First-principles data

| Crystal | Symmetry | Case | Theory | Remark | Result | lab value |
|---|---|---|---|---|---|---|
| lanthanum gallium selenide LaGaSe2 | R-3m, rhombohedral | - | GGA-PBEsol | - | elastic Debye temperature 217.4 K | - |
| IrPd3Zn4 | P4/mmm | - | r²SCAN | - | density of states within about 0.2 eV of the Fermi level 0.241 states/eV per atom | - |
| calcium lanthanum bismuth oxide Ca2LaBiO6 | C2/m, monoclinic | - | AM05 | - | volume 15 Å³/atom | - |
| In3NPSb | P3m1 | - | GGA-PBEsol | - | resistivity at 300 K 98 μΩ cm | - |
| LaYCN2O2 | P3m1, trigonal | - | r²SCAN | doubtful | hole mass (harmonic mean over directions) 2.117 m_e | - |
| orthorhombic magnesium silicon nitride | Pna2_1, orthorhombic | - | r2SCAN+D4 | - | lowest optical phonon at the zone centre (negative if imaginary) 223.6 cm⁻¹; mean electronic relative permittivity 4.065; long-wavelength refractive index (mean over directions) 2.016 | - |
| rhombohedral arsenic telluride | - | -1.6% biaxial strain in the (0001) plane | PET-OMAD-S+D3(BJ) (machine-learned potential) | - | lowest optical phonon at the zone centre (negative if imaginary) 68.10 cm⁻¹ | - |
| barium lutetium oxide Ba3Lu4O9 | R3, rhombohedral | +2.25% shear strain between [1-100] and [0001] | HSE | - | theoretical band gap 5.0 eV | unstrained Ba3Lu4O9 (R3): band gap 5.64 eV (powder, diffuse reflectance) |
| tungsten vanadium nitride WV3N4 | Pmm2, orthorhombic | on the lattice of WMo3N4 | MS2 | - | density of states within about 0.2 eV of the Fermi level 0.435 states/eV per atom | - |
| PtO2 | R-3m | - | r2SCAN+rVV10 | - | volume 12 Å³/atom | - |
| Fe-Cu-Ga compound Fe3Cu4Ga | P4/mmm, tetragonal | - | SevenNet-0 (machine-learned potential) | - | shear modulus (Hill average) 53.90 GPa; Young's modulus (Hill average) 144.8 GPa; elastic constant C11 200.2 GPa; elastic constant C12 162.1 GPa; elastic constant C13 107.8 GPa; elastic constant C33 227.5 GPa | - |
| rock-salt ZnS | Fm-3m | - | PET-MAD-S 1.6 (machine-learned potential) | without LO-TO splitting | highest zone-center phonon 101 cm-1 | ZnS (F-43m): highest zone-centre phonon 277 cm⁻¹ (Raman scattering at room temperature) |